Hf<sub>6</sub>ON (R-3, rhombohedral) / Boltzmann equation in r²SCAN / r2SCAN BTE coherent share of κ<sub>lat</sub> at 300 K 0.35 % / r2SCAN BTE mode-averaged phonon linewidth normalized by frequency at 300 K 0.35 %
Sc<sub>2</sub>Mn<sub>3</sub>Al (C2, monoclinic), (201) facet / r2SCAN / specific surface energy 1.76 J/m²
Ba<sub>3</sub>Hf<sub>2</sub>O<sub>7</sub> (I4/mmm, tetragonal) / HSE06, on the structure from r²SCANh, of the electrons alone, at long wavelengths / refractive index n (HSE06) 1.990 / HSE06 birefringence 0.009
wolframite-type manganese molybdate, temperature: 300, grain: 20 / Boltzmann equation in PET-OMat, on a structure that the potential relaxed and DFT didn't (remark: without scattering by spins) / κ<sub>L</sub> along b at 300 K (BTE, MLIP) 2.43 W/m-K / c-axis κ<sub>lat</sub> at 300 K from Boltzmann transport with a machine-learned force field 6.00 W/m-K / mean phonon thermal conductivity κ<sub>ph</sub> at 300 K and 20 nm grain size from the Boltzmann transport equation with a machine-learned interatomic potential 2.53 W/m-K
Sc<sub>2</sub>TiCo<sub>5</sub>B<sub>2</sub> (P4/mbm, tetragonal) / r²SCAN+rVV10 / calculated density 6.67 g/cm3 / energy relative to the most stable decomposition products 24 meV atom⁻¹ / cohesive energy 5.57 eV atom⁻¹ / density of states at the Fermi energy 0.21 per eV per atom
Ca<sub>6</sub>HfO<sub>8</sub> (Fm-3m, cubic) / r²SCAN+rVV10 / r2SCAN Boltzmann-transport lattice thermal conductivity κ<sub>l</sub> along the best-conducting direction at 300 K 8.48 W/m-K
SrZn3O4 (Cm) / DD-r²SCANH with spin-orbit coupling / calculated electronic band gap 4.19 eV
hafnium carbodiimide (Pbcn, orthorhombic) / r2SCAN / mean sound velocity (Debye average) 2.39 km/s / highest acoustic velocity v<sub>max</sub> over all propagation directions 8.17 km/s / min. single-crystal sound speed (all directions) 0.98 km/s / acoustic impedance Z (polycrystal) 17.9 MRayl / Cahill minimum thermal conductivity κ<sub>min</sub> at 300 K 0.74 W/m-K
chalcopyrite AgInS2 (I-42d) / TASK / calculated direct–fundamental bandgap difference (TASK) 0.00 eV
TiCoGa<sub>5</sub> (P4/mmm, tetragonal), (113) facet, no spin / r2SCAN / E<sub>vac</sub> − E<sub>F</sub> 4.39 eV
silver(II) hexafluoroantimonate (P-1, triclinic) / r2SCAN / B<sub>0</sub> 16 GPa
wurtz-stannite Li<sub>2</sub>CdSnS<sub>4</sub> / AMSET without the carriers' screening of phonons (r²SCAN's bands fitted to HSE06's, with spin-orbit coupling) / ratio of POP to total scattering rate for electrons in the pristine crystal at T = 900 K 95 % / ratio of the maximum n-type power factor along the best axis to the worst-axis power factor at the same carrier concentration (AMSET, 900 K) 1.8 / AMSET-calculated best-axis power factor (PF) at 900 K, maximized over electron concentration 4.0 μW/(cm K²) / electron conductivity σ<sub>n</sub> at 900 K (10¹⁹ electrons/cm³, AMSET) 26 S/cm / AMSET carrier mobility at an n-type doping level of 10¹⁹ cm⁻³ and T = 900 K 16 cm2/V·s
Y<sub>4</sub>Co<sub>4</sub>Ga (C2/m, monoclinic) / r2SCAN / shear modulus 28 GPa / tensile modulus 75 GPa
HfW<sub>3</sub>N<sub>4</sub> (Pm-3m, cubic) / r²SCAN, from the optical spectrum / plasma frequency of the Drude term 7.54 eV
dolomite-type MgSn(BO<sub>3</sub>)<sub>2</sub> / HSE06 / calculated electronic band gap 5.92 eV
anti-CdI2-type dititanium oxide / rev-vdW-DF2 / calculated density 5.12 g/cm3 / energy relative to the most stable decomposition products 27 meV atom⁻¹ / density of states at the Fermi energy 0.34 per eV per atom [measured: density 5 g/cm³ (hexagonal, X-ray density)]
wurtzite-derived magnesium germanium nitride, (100) facet / r2SCAN / specific surface energy 1.84 J/m²
La<sub>3</sub>Sb<sub>5</sub>O<sub>12</sub> (I-43m, cubic) / r2SCAN / formation energy per atom -2.37 eV atom⁻¹
Cu5Cr2O10 (P-1) / Boltzmann equation in r²SCAN+U / off-diagonal share of the phonon thermal conductivity at 300 K in an r2SCAN+U BTE calculation 14.00 % / r2SCAN+U BTE mode-averaged phonon linewidth normalized by frequency at 300 K 3.90 %
V4CrOs (Cmmm) / phonons alone in r²SCAN, at 300 K / electronic mean free path ℓ at T = 300 K calculated with r²SCAN 15.6 nm
Ga<sub>2</sub>Si<sub>2</sub>O<sub>7</sub> (C2/c, monoclinic) / HSE06 / calculated smallest direct gap 6.06 eV
AgIn3P2Se2 (P-4m2) / Boltzmann equation in r²SCAN+rVV10 / r2SCAN BTE coherent share of κ<sub>lat</sub> at 300 K 5.47 % / ratio of κ<sub>L</sub> in the most conductive direction to that in the least conductive at 300 K (Boltzmann transport, r²SCAN) 3.24 / r2SCAN BTE phonon thermal conductivity κ<sub>ph</sub> in the direction of poorest heat conduction at 300 K 0.65 W/m-K / r2SCAN BTE mode-averaged phonon linewidth normalized by frequency at 300 K 3.74 % / mean phonon thermal conductivity κ<sub>ph</sub> at 300 K calculated using r2SCAN with van der Waals corrections 1.63 W/m-K
InAgGeS4 (103) surface (I-4) / r²SCAN+rVV10 / specific surface energy 0.61 J/m²
HgZn2Te3 (Cc) / HSE06 / birefringence at 248 nm from the HSE06 band structure 0.243 / refractive index n at 248 nm from the HSE06 band structure 3.12
ZnHfN<sub>2</sub> (Pna2<sub>1</sub>, orthorhombic), (110) facet / r2SCAN / E<sub>vac</sub> − E<sub>VBM</sub> 4.55 eV
CaY2O2 (I4/mmm) / r²SCAN+rVV10 / minimum ħω_p over polarizations 0.85 eV / intermediate-to-maximum principal plasma frequency ratio 1 / integrated solar absorptance A<sub>sol</sub> of an optically flat surface 48 % / luminous transmittance in daylight (10 nm film) 75 % / plasmonic FOM (−Re ε/Im ε) at 633 nm 0.34 / power reflection coefficient at 633 nm 51 %
Li<sub>6</sub>Sr<sub>5</sub> (Cmmm, orthorhombic) / PBEsol / calculated electronic band gap 0.00 eV
Y<sub>3</sub>GaS<sub>6</sub> (Cmc2<sub>1</sub>, orthorhombic), temperature: 900, carriers: electrons, doping: 19 / r²SCAN's bands with HSE06's correction to the gap (with spin-orbit coupling) / calculated band-gap energy (incl. SOC) 3.06 eV [measured: Y3GaS6 (Cmc21): band gap 2.88 eV (powder, optical absorption edge)]
ZnInSbTe (R3m, rhombohedral) / Boltzmann equation in r²SCAN+rVV10 / r2SCAN BTE coherent share of κ<sub>lat</sub> at 300 K 0.68 % / ratio of κ<sub>L</sub> in the most conductive direction to that in the least conductive at 300 K (Boltzmann transport, r²SCAN) 1.10 / r2SCAN BTE phonon thermal conductivity κ<sub>ph</sub> in the direction of poorest heat conduction at 300 K 7.04 W/m-K / r2SCAN BTE mode-averaged phonon linewidth normalized by frequency at 300 K 1.70 % / average κ<sub>L</sub> at 300 K (BTE, r2SCAN) 7.28 W/m-K
CrMnB<sub>3</sub> (Cmcm, orthorhombic), (170) facet / r2SCAN / specific surface energy 2.43 J/m²
BiAsTe<sub>3</sub> (R3m, rhombohedral) / optB86b-vdW / calculated smallest direct gap 0.21 eV
MgZrN<sub>2</sub> (I4<sub>1</sub>/amd, tetragonal) / Boltzmann equation in the hybrid HSE06 / relative coherence contribution to the lattice thermal conductivity at 300 K (BTE, HSE06) 3.59 % / ratio of maximum to minimum directional lattice thermal conductivity at 300 K from the Boltzmann transport equation with HSE06 1.23 / lattice thermal conductivity along the least conductive direction at 300 K (BTE, HSE06) 11.03 W/m-K / HSE06-BTE average phonon linewidth normalized by frequency at 300 K 1.72 % / directionally averaged HSE06 κ<sub>L</sub> at 300 K 12.7 W/m-K